Benchmark for Ce2Cu2In (P4/mbm)

Lattice constant a
- calculated, r2SCAN: 7.657 Å
- lab: 7.737 Å (polycrystal, X-ray powder diffraction)

Lattice constant c
- calculated, r2SCAN: 3.752 Å
- lab: 3.924 Å (polycrystal, X-ray powder diffraction)